Cs2MoTlF6 (Fm-3m): theory against experiment

### Lattice constant a
| source | value | notes |
|---|---|---|
| PBE | 9.562 Å | calculated |
| r²SCAN | 9.402 Å | calculated |
| lab | 9.393 Å | diffraction |
| lab | 9.39 Å | powder, X-ray diffraction |

### Volume
| source | value | notes |
|---|---|---|
| MACE-MPA-0 (machine-learned potential) | 22.71 Å³/atom | calculated |
| PBE | 21.85 Å³/atom | calculated |
| r²SCAN | 20.78 Å³/atom | calculated |
| PET-OMat-S (machine-learned potential) | 22.1 Å³/atom | calculated |
| r²SCAN+U | 20.9 Å³/atom | calculated |
| lab | 20.72 Å³/atom | diffraction |

### Density
| source | value | notes |
|---|---|---|
| r²SCAN+U | 5.4 g/cm³ | calculated |
| PBE | 5.168 g/cm³ | calculated |
| r²SCAN | 5.435 g/cm³ | calculated |
| lab | 5.32 g/cm³ | elpasolite, powder |